crystal & symmetry & case & functional & average volume per atom [Å³ per atom] & expt. \\
\hline
Sn$_4$As$_2$Se & No. 164 & - & r²SCAN+rVV10 & 25.1 & - \\
Zn$_2$ZrO$_4$ & No. 7 & - & r²SCAN & 11.6 & - \\
ScCoGe & No. 62 & - & r²SCAN & 15.4 & - \\
BaGdO & No. 123 & - & r²SCAN & 35.0 & - \\
germanium(II) iodide & No. 227 & - & r²SCAN & 37.3 & GeI2 (P-6m2): volume 32.94 Å³/atom (diffraction) \\
Ag$_2$FeO$_4$ & No. 70 & - & r²SCAN & 13.3 & - \\
TiRhCu$_{2}$O$_{6}$ & R$\bar{3}$m & - & r²SCAN & 10.2 & - \\
La$_4$YTi$_4$N$_{10}$ & No. 139 & - & r²SCAN & 14.2 & - \\
LiCdBi & P63mc & - & r²SCAN+D4 & 26.0 & - \\
TiSiOF$_6$ & No. 161 & - & r²SCAN+rVV10 & 14.2 & - \\
Au$_2$TaF$_3$ & No. 15 & - & r²SCAN & 16.2 & - \\
CaMgGe$_2$ & No. 62 & - & r²SCAN & 22.3 & - \\
InWO & No. 147 & - & r²SCAN & 17.1 & - \\
MoFe$_3$Al$_6$Si$_2$ & No. 129 & - & r²SCAN & 13.0 & - \\
ScMg$_3$TiSb$_4$ & No. 36 & - & r²SCAN+rVV10 & 23.8 & - \\
SnMo$_2$O$_8$ & No. 12 & no spin & r²SCAN+U & 15.8 & - \\
HfTi5C6 & C2/m & - & r²SCAN & 10.6 & - \\
Tl$_2$PdTe$_2$ & No. 71 & - & r²SCAN+rVV10 & 29.9 & - \\
Al$_2$HfSe$_5$ & No. 63 & - & r²SCAN+rVV10 & 27.4 & - \\
CoAl$_3$O$_6$ & No. 148 & - & r²SCAN & 8.5 & - \\
YNiO(PO$_4$) & No. 14 & - & r²SCAN+U+rVV10 & 12.1 & - \\
AlC & P3m1 & - & r²SCAN+rVV10 & 11.6 & - \\
MnCr$_5$N$_3$ & No. 8 & no spin & r²SCAN & 9.4 & - \\
BaYCu$_2$O$_5$ & No. 123 & - & r²SCAN & 12.4 & - \\
InGe$_3$N$_3$ & No. 12 & - & r²SCAN & 16.8 & - \\
Zr2CuSi & Pmc21 & - & r²SCAN & 17.9 & - \\
LiTa$_6$O$_6$ & No. 123 & - & r²SCAN & 11.8 & - \\
YMo16O44 & P1 & - & r²SCAN+U & 15.6 & - \\
Mg2O(CN2) & P-3m1 & - & r²SCAN+rVV10 & 10.0 & - \\
Ni$_4$AlPSe$_4$ & No. 156 & - & r²SCAN+rVV10 & 16.5 & - \\
LiAg$_3$Hg$_2$Ge$_2$Te$_8$ & No. 81 & - & r²SCAN+rVV10 & 31.4 & - \\
LaRhB & No. 65 & - & r²SCAN & 18.2 & - \\